| compound | symmetry | system | functional | result | measured |
|---|---|---|---|---|---|
| trigonal intermetallic IrAgCu2Al4 | P3m1, trigonal | - | r2SCAN meta-GGA | lattice parameter along the a axis 4.196 Å; unit-cell edge length c 7.843 Å; density 7.430 g/cc; mean nearest-neighbour (NN) spacing 2.526 Å | - |
| orthorhombic Pd3S (palladium sulfide) | Cmcm, orthorhombic | - | r²SCAN+SOC | D(E) averaged from about 0.2 eV below to about 0.2 eV above EF 0.345 states/eV per atom | - |
| orthorhombic Ga4AlB3N8 | Pmm2, orthorhombic | - | PET-OMat-S (machine-learned potential) | volume per atom 9.2 Å³/atom | - |
| ZrTi5S8 | Cmmm | -3% uniaxial strain along [001] | DFT (PBEsol) | D(E) averaged from about 0.4 eV below to about 0.4 eV above EF 0.672 states/eV per atom; axial stress under uniaxial loading (tensile positive) -4.136 GPa | - |
| Rb2NbBr6 | Fm-3m | - | PET-MAD-S 1.6 (machine-learned potential) | volume per atom 33.0 Å³/atom | - |
| hexagonal Pt2Zn4GaSi (platinum zinc gallium silicide) | P-6m2, hexagonal | - | PET-OMAD-S (machine-learned potential) | elastic stiffness c44 28.99 GPa; Voigt-Reuss-Hill Poisson ratio ν_VRH 0.355; polycrystalline P-wave velocity 4.283 km/s; transverse wave speed cT in a polycrystalline solid 2.029 km/s; Debye characteristic temperature from elastic data 274.6 K | - |
| VCo3 | Pm-3m | - | r2SCAN meta-GGA | volume per atom 10.5 Å³/atom | VCo3 (P6/mmm): volume = 11.21 Å³/atom (diffraction) |
| rhombohedral Mn6Te5S | R3, rhombohedral | - | PBEsol+DMFT | calculated bandgap energy 1.64 eV | - |
| hexagonal Pd6In2BiSb (palladium indium bismuth antimonide) | P-6m2, hexagonal | - | vdW-DF | calculated bandgap energy 0.00 eV | - |
| rhombohedral TaNbV2Se6 (tantalum niobium vanadium selenide) | R3, rhombohedral | - | HSE06 hybrid DFT | magnetization M 0.40 μB per atom | - |
| tetragonal intermetallic Co2NiGa | P4/mmm, tetragonal | FM configuration | TM | magnetization M 0.76 μB per atom | - |
| tetragonal intermetallic Au8Ag | I4/mmm, tetragonal | -1% uniaxial deformation along [110] | HSE06 hybrid DFT | calculated bandgap energy 0.00 eV | - |